Simulation summary

At the r2SCAN meta-GGA level, Mg23Ga6 (Fm-3m) shows a V/N of 22.0 Å^3/atom. According to r2SCAN meta-GGA, In5RhYb (P4/mmm, tetragonal) has a V/N of 22.7 Å^3/atom. In experiments on it, the volume is 22.45 Å³/atom (diffraction). According to r²SCAN+rVV10, CeTl3Sb2Se6 (C2/m, monoclinic) has a V/N of 29.2 Å^3/atom. At the r²SCAN+rVV10 level, C5H8Cl3GaN2 (C2/c, monoclinic) shows a V/N of 12.5 Å^3/atom. In experiments on it, the volume is 12.89 Å³/atom (100 K, diffraction).